DFT results

ordered SnAs0.8P0.2 (I4/mmm)
functional: HSE06
remark: doubtful
D(E) averaged from about 0.2 eV below to about 0.2 eV above EF: 0.362 states/eV per atom

Cu2ZnGeTe4 (I-4), platinum substitutional on copper (Pt_{Cu}) (site 2 of 2), substitution level 1/8
functional: HSE06
theoretical HOMO-LUMO energy gap ΔEHL: 0.000 eV

intermetallic Mg5HfAg4 (110) (P4/mmm), t_film = 8.9 Å
functional: HSE06
theoretical bandgap energy: 0.0 eV

GdPt2Si2 (P4/nmm)
functional: PBEsol
average volume per atom: 17 Å3/atom
measured: volume 17.17 Å³/atom (diffraction)

AlB2-type yttrium diboride, bismuth substitutional on yttrium (Bi_{Y}), substitution level 1/8
functional: LDA
remark: doubtful: it includes the strain energy of another functional's geometry
energy of substitution: 4.0 eV

Ga4PAsSb2 (Cm), tellurium substitutional on phosphorus (Te_{P}) (site 1 of 2), substitution level 1/4
functional: r²SCAN+D3(BJ)
theoretical largest gap near EF: 0.587 eV
theoretical HOMO-LUMO energy gap ΔEHL: 0.000 eV

Sr2Au6AgZn (C2/m), neutral Zn interstitial, 30-atom cell
functional: r2SCAN
displacement d_max of the most displaced host atom: 0.443 angstrom

intermetallic RhPt3Al4 (R3), neutral vacant rhodium site (Va_{Rh}), 32-atom simulation cell, with respect to the elemental phases
functional: MS-B86bl
remark: doubtful: it includes the strain energy of another functional's geometry
formation energy: 1.9 eV

intermetallic CoAu3Cu2Sn6 (C2/m)
functional: PET-OMat-S (machine-learned potential)
average volume per atom: 21 Å3/atom

BiTeS2O (100) (P4/nmm), t_film = 11.8 Å
functional: r²SCAN+rVV10
surface energy σ: 0.6 J/m²

Sc2Rh4Ag2B (I4/mmm)
functional: MACE-MPA-0 (machine-learned potential)
B0: 146 GPa

Ge7C (P-43m)
functional: PET-OMAD-S (machine-learned potential)
aggregate compressional wave velocity VP: 5.030 km/s
isotropic aggregate VS: 2.803 km/s
elastic Debye temperature θD: 344.4 K

intermetallic MoPt9Cu2 (P4/mmm), neutral platinum on the copper site (Pt_{Cu}), 48-atom host supercell
functional: r2SCAN
D(E) averaged from about 0.4 eV below to about 0.4 eV above EF: 0.952 states/eV per atom

Hf2ZrC3 (hafnium zirconium carbide) (I4/mmm), (110) face, t_film = 9.3 Å
functional: r2SCAN
workfunction: 4.0 eV

Na3NbSe4 (sodium niobium selenide) (I-43m), neutral vacant sodium site (Va_{Na}), 32-atom simulation cell, with respect to the elemental phases
functional: SevenNet-l3i5+D3(BJ) (machine-learned potential)
formation energy: 2.1 eV

hexagonal yttrium(III) oxide (P-3m1), hydrogen substitutional on oxygen (H_{O}) (6-fold site), 3.7% H-doped
functional: HSE06
theoretical largest gap near EF: 5.103 eV
theoretical HOMO-LUMO energy gap ΔEHL: 0.207 eV
total magnetic moment per cell: 1 μB
max. atomic spin moment ms: 0.095 μB
measured: undoped Y2O3 (cubic, Ia-3): band gap 5.6 eV